Computed values

NbAl in Cmmm, orthorhombic; LDA; volume: 16.0 Å³ per atom
fcc silver, under uniaxial strain of -1% in the [110] direction; r2SCAN; volume: 17.2 Å³ per atom [measured: unstrained Ag (Fm-3m): volume 17.06 Å³/atom (diffraction)]
AlHfBi in P4/nmm, tetragonal, using the MgHfBi cell parameters; r2SCAN; mean distance to the nearest neighbour: 2.985 Å; mean distance from the Al site to its 9 nearest neighbours: 3.038 Å
LaAgCdSb₂ in P3m1, trigonal; HSE06; calculated smallest direct gap: 1.004 eV; hole mass (harmonic mean over directions): 0.144 m_e
MgMn₂Hg₂Te₅ in Imm2, orthorhombic, using the MgCd₂Hg₂Te₅ cell parameters; PBEsol+DMFT; largest lasting moment of a d shell in the paramagnet: 4.841 μB; largest instantaneous moment of a d shell: 4.858 μB
tantalum digermanide in P6₂22, hexagonal, P = 15 GPa; TM; density of states within about 0.2 eV of the Fermi level: 0.364 states/eV per atom
rhombohedral lanthanum aluminate; SCAN+rVV10; formation energy: -3.79 eV per atom [measured: formation enthalpy -3588 kJ/mol for La2Al2O6, or -3.7185 eV/atom (298 K)]
HfSnS₄ in P3m1, trigonal, biaxial ε_∥ = -0.75%, (0001) plane; r²SCAN+D3(BJ); lattice constant a: 3.612 Å; lattice constant c: 11.94 Å; density: 5.238 g/cm³; mean distance to the nearest neighbour: 2.544 Å; shortest distance from S to its first shell of neighbours: 2.532 Å; longest distance from S to its first shell of neighbours: 2.556 Å
NiAgAl2 in R3m; HSE06 (remark: without LO-TO splitting); highest zone-center phonon frequency: 350 cm⁻¹
CsNO3 in R3m; HSE06; calculated band gap: 5.27 eV
β-MoB in Cmcm, -0.5% biaxial strain in the (010) plane; PET-OMat-S (machine-learned potential); energy relative to the unstrained cell: 0.902 meV/atom; mean in-plane stress, positive in tension: -2.694 GPa
Rb2CdZrO4 in I-4, on the lattice of K2CdZrO4; MACE-MPA-0 (machine-learned potential) (remark: doubtful: it relaxed to a cell whose proportions differ from the given one's by over 8%; without LO-TO splitting); highest zone-center phonon frequency: 724 cm⁻¹
LuOF in P21/c; HSE06; calculated band gap: 6.38 eV
Ta₅Mo in P4/mmm, tetragonal; r²SCAN+rVV10; volume: 17.4 Å³ per atom
PMCA CZTS; HSE06; calculated band gap: 0.98 eV
VZn₃ in Fmmm, orthorhombic; HSE06; volume: 14.9 Å³ per atom [measured: VZn3 (Pm-3m): volume 14.24 Å³/atom (diffraction)]
ordered Ba₁.₅Sr₁.₅BPO₃ in P6̄m2, hexagonal; LDA; volume: 19.7 Å³ per atom
ZrSi3C4 in P-4m2; mBEEF; calculated band gap: 0.96 eV
NbAsS in Immm, orthorhombic; BEEF-vdW; formation energy: -0.67 eV per atom
InGa2Al3As6 in P3m1, +4.5% biaxial strain in the (0001) plane; PBEsol; lowest optical phonon at the zone centre (negative if imaginary): 34.00 cm⁻¹
ordered LiMg₀.₅Cd₀.₅Sb in P4̄m2, tetragonal; PBEsol (remark: doubtful); static dielectric constant: 17.4
gallium nitride in P4₂/mnm, tetragonal, P = 8 GPa; PBEsol; calculated smallest direct gap: 2.144 eV [measured: GaN (hexagonal, P63mc) at ambient pressure: band gap 3.4 eV]
ZnCd2S3 in P-3m1; r2SCAN (remark: doubtful); static dielectric constant: 61.5
Cd₄Hg₂STe₅ in P3m1, trigonal, biaxial ε_∥ = -2%, (0001) plane; HSE06; volume: 32.8 Å³ per atom
La₂SH₄ in R3̄m, rhombohedral; LDA; elastic constant C13: 39.80 GPa; elastic constant C33: 143.5 GPa; elastic constant C44: 33.90 GPa; Poisson's ratio (Hill average): 0.262; longitudinal speed of sound in a polycrystal: 5.205 km/s; transverse speed of sound in a polycrystal: 2.956 km/s
LaAgSi in I4₁md, tetragonal, biaxial ε_∥ = -1.2%, (001) plane; HSE06; lowest optical phonon at the zone centre (negative if imaginary): 65.94 cm⁻¹
Cd₃PbS₄ in Pm3̄m, cubic; r2SCAN; formation energy: -0.67 eV per atom
SrSn₂SbAs in C2/m, monoclinic; PET-OMAD-S (machine-learned potential); bulk modulus: 39 GPa
WSSe in P6̄m2, hexagonal, applied [11̄00]–[0001] shear of +3.6%; LDA (remark: without LO-TO splitting); highest zone-center phonon frequency: 431 cm⁻¹ [measured: WSSe (Janus 2H-type monolayer, P3m1): highest zone-centre phonon 420 cm⁻¹ (monolayer, 298 K, Raman)]
Li₂ZrGeN₂O₂ in Pmm2, orthorhombic; TASK; mean electron effective mass: 0.38 electron masses
Hf₃V₃C₂N₄ in P3m1, trigonal; r2SCAN; volume: 10.4 Å³ per atom
hcp iron; r2SCAN; density of states within about 0.2 eV of the Fermi level: 1.163 states/eV per atom; mean Fermi velocity: 3.712 10⁵ m/s; elastic constant C12: 195.2 GPa; elastic constant C13: 165.4 GPa; elastic constant C44: 181.2 GPa